Calculated properties

Within M06-HF, a strontium-on-barium substitution in BaLa2ZnO5 in I4/mcm (1/4 substitution) is found to have a calculated widest gap near the Fermi level of 11.58 eV and a calculated gap between filled and empty levels of 11.58 eV. In the lab, BaLa2ZnO5 (I4/mcm) shows an optical gap of 4.7 eV (roughly, from a Tauc plot for an indirect gap, at an unstated temperature, by diffuse reflectance, on a powder).